Calculations on intermetallic TiRu3 in Pm-3m, cubic with DFT (r2SCAN) (remark: without LO-TO splitting) yield a highest Γ-point phonon frequency of 237 cm-1.
With DFT (PBEsol), we obtain for SiSe2 in Fdd2 (on the lattice of GeSe2) (remark: without LO-TO splitting) a highest Γ-point phonon frequency of 470 cm-1. In the lab, unstrained SiSe2 (bulk chain structure of edge-sharing tetrahedra, Ibam) shows a highest zone-centre phonon of 515 cm⁻¹ (Raman).